Q: What does r²SCAN+rVV10 give for AgInCr2Te4 [I-42m]?
A: The volume is 31.6 Å³/atom.

Q: What does r2SCAN meta-GGA give for beta1-K₂ThF₆?
A: The density is 4.95 g/cm³, the energy above competing phases is -28 meV/atom and the cohesive energy is 5.33 eV/atom.
When it is measured, the density is 4910 kg/m³ (hexagonal).

Task: estimate the HSE06 hybrid DFT result for cesium tetrabromothallate [I4₁/a].
Answer: calculated least direct gap 3.08 eV

Task: estimate the r²SCAN+rVV10 result for K2CoO3 [Cm].
Answer: formation energy -1.48 eV/atom

Q: What does r2SCAN meta-GGA give for RbMn2CuSb2 [P4/nmm]?
A: The volume is 25.7 Å³/atom.

Task: estimate the r²SCAN+U+rVV10 result for Ag2MnI4 [I-42m].
Answer: calculated least direct gap 2.66 eV

Q: What does r2SCAN meta-GGA give for tetragonal PbVO₃?
A: The density is 7.44 g/cm³, the energy above competing phases is 25 meV/atom and the cohesive energy is 5.33 eV/atom.

Task: estimate the r2SCAN meta-GGA result for Ho₃TaN₄ [Pm3̄m] (remark: 4f moments left out).
Answer: net magnetic moment 0.00 μB/atom

Task: estimate the r2SCAN meta-GGA result for Na4GeO3 [Cc].
Answer: volume 15.1 Å³/atom

Task: estimate the r²SCAN+U result for HeMnF₃ [I4/mcm].
Answer: density 3.32 g/cm³ and states at Fermi level 0.018 per eV per atom

Task: estimate the r2SCAN meta-GGA result for BaCaSiO₄ [P3].
Answer: density 4.39 g/cm³, energy above competing phases 24 meV/atom and cohesive energy 6.16 eV/atom

Q: What does HSE06 hybrid DFT give for Cs₆AgSbTe [P6̄]?
A: The calculated band gap is 1.01 eV.

Task: estimate the r2SCAN meta-GGA result for hexagonal close-packed elemental ruthenium.
Answer: calculated band gap 0.00 eV
Experimentally, it has a band gap of 0 eV (a metal, no gap).

Q: What does GGA-PBEsol give for Na₃Co(BO₃)₂ [P1̄]?
A: The volume is 9.9 Å³/atom.

Task: estimate the r2SCAN meta-GGA result for BaGe₂S₄ [C2/m].
Answer: net magnetic moment 0.00 μB/atom

Task: estimate the r2SCAN meta-GGA result for NiMn₂FeO₆ [R3].
Answer: net magnetic moment 1.40 μB/atom